{"formula": "NdRh2Si2", "sg": "I4/mmm", "case": "neutral Si vacancy, 25-atom cell", "xc": "DFT (PBEsol)", "mean outward shift of the defect site's first shell of neighbours [Å]": 0.039, "largest shift of a host atom [Å]": 0.102}
{"formula": "rhombohedral In₂O₃", "case": "neutral missing oxygen atom, cell size N_atoms = 30", "xc": "DFT (PBEsol)", "mean outward shift of the defect site's first shell of neighbours [Å]": -0.072, "largest shift of a host atom [Å]": 0.234}
{"formula": "rhombohedral Bi(101̄1) surface", "sg": "R3̄m", "case": "11.3 Å thick film", "xc": "optB86b-vdW", "remark": "doubtful", "density of states within about 0.2 eV of the Fermi level [states/eV per atom]": 0.189}
{"formula": "potarite (PdHg)", "sg": "P4/mmm", "case": "Ga substituting for Hg, 1 in 16", "xc": "DFT (PBE)", "density of states within about 0.4 eV of the Fermi level [states/eV per atom]": 0.309}
{"formula": "AlCrMo(110) surface", "sg": "I4mm", "case": "6.5 Å thick film", "xc": "DFT (PBE)", "remark": "doubtful: it includes the strain energy of another functional's geometry", "surface energy [J/m²]": 2.14}
{"formula": "In(001) surface", "sg": "Cmce", "case": "7.6 Å thick film", "xc": "DFT (LDA)", "remark": "doubtful", "density of states within about 0.2 eV of the Fermi level [states/eV per atom]": 0.447}
{"formula": "Al₃CuCoRu", "sg": "Amm2", "xc": "PET-OMat-S (machine-learned potential)", "shear modulus (Hill average) [GPa]": 69.27, "Young's modulus (Hill average) [GPa]": 181.5}
{"formula": "GaSe", "case": "sheet", "xc": "DFT (r2SCAN)", "electron affinity [eV]": 3.49}
{"formula": "Fe₂SeTe", "sg": "P6̄m2", "case": "chlorine on the selenium site, 1 of 8 replaced", "xc": "DFT (PBE)", "lattice constant a [Å]": 4.013, "lattice constant c [Å]": 5.063, "mean distance from the doped site to its 6 nearest neighbours [Å]": 2.674, "change in volume per atom [%]": 0.866}
{"formula": "fcc Co", "case": "copper substitutional, 1 of 27 replaced", "xc": "DFT (PBE)", "substitution energy [eV]": 0.36}
{"formula": "Sn₄SeS₃", "sg": "Pm", "xc": "rev-vdW-DF2", "mean spacing of the layers [Å]": 11.38}
{"formula": "InScN₂", "sg": "P4/mmm", "case": "germanium on the nitrogen site (next to 2 In and 4 Sc), 1 of 16 replaced", "xc": "DFT (PBEsol)", "substitution energy [eV]": 5.54}
{"formula": "Ga₃In₃As₂P₃Sb", "sg": "Pm", "xc": "PET-OMat-S (machine-learned potential)", "bulk modulus [GPa]": 55}
{"formula": "GaPtFeMn(110) surface", "sg": "F4̄3m", "case": "4.2 Å thick film", "xc": "DFT (PBE)", "density of states within about 0.2 eV of the Fermi level [states/eV per atom]": 1.272, "spin polarisation near the Fermi level [%]": -58.67, "largest spin moment on one atom [μB]": 3.660}
{"formula": "InGa2Al2Sb5", "sg": "Imm2", "case": "(100) surface, 6.7 Å film", "xc": "PBE+D3", "remark": "doubtful: it includes the strain energy of another functional's geometry", "surface energy [J/m²]": 0.64}
{"formula": "MoWB₄", "sg": "P3̄m1", "case": "neutral missing boron atom (site 4 of 4), cell size N_atoms = 48", "xc": "DFT (PBEsol)", "mean outward shift of the defect site's first shell of neighbours [Å]": -0.081, "largest shift of a host atom [Å]": 0.081}
{"formula": "Hg₂Cd₃SeTe₄", "sg": "I4̄m2", "xc": "SevenNet-0 (machine-learned potential)", "volume [Å³ per atom]": 35.3}
{"formula": "zircon-type ScAsO₄", "sg": "I4₁/amd", "xc": "SevenNet-l3i5+D3(BJ) (machine-learned potential)", "highest zone-centre vibration of the computed cell [cm⁻¹]": 880.0}
{"formula": "Sb₄Se₃Te₃", "sg": "C2/m", "xc": "DFT (PBEsol)", "volume [Å³ per atom]": 29.3}
{"formula": "CaKCO₃F(112̄0) surface", "sg": "P6̄m2", "case": "12.9 Å thick film", "xc": "DFT (PBE)", "electron affinity [eV]": 1.75}
{"formula": "cubic SrSi₂", "case": "neutral missing silicon atom, in the silicon-rich limit, using a cell of 24 atoms", "xc": "PET-MAD-S 1.6 (machine-learned potential)", "defect formation energy [eV]": 0.62}
{"formula": "rock-salt PbSe", "sg": "Fm-3m", "experimental value": "bulk modulus 50 GPa", "xc": "DFT (LDA)", "bulk modulus [GPa]": 60}
{"formula": "rock-salt CaSe", "sg": "Fm-3m", "case": "(110) surface, 12.5 Å film", "xc": "rVV10", "remark": "doubtful: it includes the strain energy of another functional's geometry", "surface energy [J/m²]": 0.98}
{"formula": "Y₂LuLaO₆", "sg": "Pm", "xc": "SevenNet-l3i5 (machine-learned potential)", "transverse speed of sound in a polycrystal [km/s]": 2.416, "elastic Debye temperature [K]": 333.3}
{"formula": "Ru₂TaHfO₈", "sg": "C2/m", "xc": "LAK", "remark": "doubtful: it includes the strain energy of another functional's geometry", "energy of formation [eV per atom]": -2.46}
{"formula": "NiFe(112̄0) surface", "sg": "P6̄m2", "case": "6.3 Å thick film", "xc": "EAM (force field)", "surface energy [J/m²]": 1.88}
{"formula": "Ga8Se5S3", "sg": "Cm", "case": "sheet, 1 layer", "xc": "PBE+D3(BJ)", "energy of formation [eV per atom]": -0.57}
{"formula": "Ga3Al2NP4", "sg": "R3m", "case": "S substituting for P (site 3 of 4), 25% S", "xc": "DFT (PBEsol)", "calculated gap between filled and empty levels [eV]": 0.000}
{"formula": "L12 Cu₃Au", "sg": "Pm3̄m", "experimental value": "volume 13.08 Å³/atom (diffraction)", "xc": "EAM (force field)", "volume [Å³ per atom]": 13.0}
{"formula": "Mg2Ni", "sg": "I4/mcm", "case": "(101) surface, 5.9 Å film", "xc": "DFT (LDA)", "mean distance to the nearest neighbour [Å]": 2.468, "distance between the film's outermost nuclei [Å]": 4.545, "shortest distance between two atoms [Å]": 2.370}
{"formula": "BiSb₇Te₁₂", "sg": "R3m", "case": "nanosheet, thickness 1 layer", "xc": "HSE03", "calculated band gap [eV]": 0.98}
{"formula": "BiSb₃", "sg": "R3m", "case": "gallium on the antimony site (next to 6 Sb), 1 of 21 replaced", "xc": "DFT (PBE)", "remark": "doubtful: it includes the strain energy of another functional's geometry", "substitution energy [eV]": 0.25}